Ti2Sb2TeSe (Imm2), pressure: 0.5 GPa | r2SCAN+rVV10 | density of states within about 0.2 eV of the Fermi energy 0.196 states/eV per atom
Y3CuSe6 (P-1) | DFT-r2SCAN | formation enthalpy -1.6 eV atom⁻¹
Li2InBS4 (Ama2) | DFT-PBEsol | average volume per atom 18 A^3/atom
rock-salt LaN (Fm-3m), at 6 GPa | revTPSS | average volume per atom 18 A^3/atom [expt.: LaN (Fm-3m) at ambient pressure: volume 18.50 Å³/atom (diffraction)]